V2ZrCaO8 [I-4, no. 82] by HSE06 hybrid DFT => theoretical minimum direct energy gap 3.89 eV
Nb2SrBa3O9 [P63/m, no. 176] by HSE06 hybrid DFT => theoretical minimum direct energy gap 5.34 eV, theoretical electronic band gap Eg with SOC included 5.31 eV, mass density 5.57 g/cm3, energy relative to competing phases -24 meV atom⁻¹
calcite CaCO3 by HSE06 hybrid DFT => theoretical minimum direct energy gap 7.32 eV
BaPbF6 [R-3m] by HSE06 hybrid DFT => theoretical minimum direct energy gap 5.52 eV, theoretical electronic band gap Eg with SOC included 5.56 eV, mass density 5.88 g/cm3, energy relative to competing phases -38 meV atom⁻¹
ZnBe3Te4 [I-42m] by HSE06 hybrid DFT => theoretical minimum direct energy gap 2.72 eV
2H-WSe2 by HSE06 hybrid DFT => theoretical minimum direct energy gap 1.93 eV [expt.: smallest direct gap 1.62 eV (300 K, piezoreflectance)]
SnBeSb2 [I-42d, no. 122] by HSE06+D3 => theoretical minimum direct energy gap 0.70 eV, theoretical electronic band gap Eg with SOC included 0.24 eV, mass density 5.81 g/cm3, energy relative to competing phases 18 meV atom⁻¹
chalcopyrite SnCdAs2 by HSE06 hybrid DFT => theoretical minimum direct energy gap 0.27 eV [expt.: band gap 0.26 eV (chalcopyrite)]
Nd3IO7 [Cmc21], no spin by r2SCAN meta-GGA (remark: 4f levels left out) => theoretical minimum direct energy gap 3.63 eV
MgSrBaTeO6 [F-43m, no. 216] by HSE06 hybrid DFT => theoretical minimum direct energy gap 4.34 eV, mass density 6.08 g/cm3, energy relative to competing phases 10 meV atom⁻¹
HfCu4Te4 [I-42m, no. 121] by HSE06 hybrid DFT => theoretical minimum direct energy gap 2.29 eV, theoretical electronic band gap Eg with SOC included 1.93 eV
Cu3AsSe2S2 [C2, no. 5] by r2SCANh => theoretical minimum direct energy gap 0.50 eV, mass density 5.16 g/cm3, energy relative to competing phases 7 meV atom⁻¹
SnInTe [R-3m, no. 166] by HSE06 hybrid DFT => theoretical minimum direct energy gap 0.33 eV
Mn2Sr3O6 [I4/mmm, no. 139] by HSE06 hybrid DFT => theoretical minimum direct energy gap 2.56 eV
Ge5As2Te8 [C2, no. 5] by HSE06 hybrid DFT => theoretical minimum direct energy gap 0.55 eV, theoretical electronic band gap Eg with SOC included 0.43 eV
CuZn2B3C16N16 [Cm, no. 8] by HSE06 hybrid DFT => theoretical minimum direct energy gap 4.24 eV